Simulation summary

Cd$_3$Sn$_2$Se$_2$Te$_3$ (C2/m, #12), biaxial ε$_∥$ = +1.5%, (001) plane
functional: r2SCAN meta-GGA
density of states within about 0.2 eV of the Fermi energy: 0.066 states/eV per atom
strain energy: 2.896 meV/atom
half-trace of the in-plane stress tensor (compression negative): 1.081 GPa

InGa$_3$BBi$_5$ (R3m, #160)
functional: r2SCAN meta-GGA
theoretical density: 7.381 g/cm³
nearest-neighbor distance averaged over all atoms: 2.663 Å
a: 4.426 Å
unit cell dimension c: 54.89 Å
mean radius of the first coordination shell around the bismuth site: 2.726 Å

CdI2-type silicon disulfide, +6.75% [0001]/[1$\bar{1}$00] shear strain
functional: HSE06+D3
nearest-neighbor distance averaged over all atoms: 2.286 Å
minimum first-shell distance around S: 2.286 Å
maximum first-shell S–neighbour separation r$_{max}$: 2.291 Å

Ba$_2$Al$_3$FeO$_8$ (P3, #143)
functional: DFT (PBEsol)
highest spin magnetic moment among all atomic sites: 3.614 μ_B

Mn$_4$GaGe$_3$ (R3, #146), biaxial ε$_∥$ = +3.6%, (10$\bar{1}$0) plane
functional: MACE-MPA-0 (machine-learned potential)
strain energy: 21.84 meV/atom
half-trace of the in-plane stress tensor (compression negative): 6.603 GPa

PbMgS$_2$ (P3m1, #156)
functional: r2SCAN meta-GGA
calculated lowest direct band-gap energy E$_{dir}$: 1.881 eV

Ti$_3$RuZn$_2$ (P4/mmm, #123)
functional: DFT (PBEsol)
density of states within about 0.2 eV of the Fermi energy: 0.451 states/eV per atom
Voigt–Reuss–Hill shear modulus: 72.46 GPa
Young's modulus (Voigt–Reuss–Hill average): 188.0 GPa
elastic constant C$_{11}$: 247.3 GPa
elastic constant C$_{12}$: 115.9 GPa
elastic constant C$_{13}$: 124.3 GPa

AlB2-type zirconium diboride, uniaxial [1$\bar{1}$00] strain of -2%
functional: r2SCAN meta-GGA
a: 3.120 Å
unit cell dimension c: 3.571 Å
theoretical density: 6.159 g/cm³
nearest-neighbor distance averaged over all atoms: 2.037 Å
minimum first-shell distance around B: 1.789 Å
maximum first-shell B–neighbour separation r$_{max}$: 1.822 Å
observed: unstrained ZrB2 (P6/mmm): a = 3.169, c = 3.53 Å, density 6.102 g/cm³ (X-ray)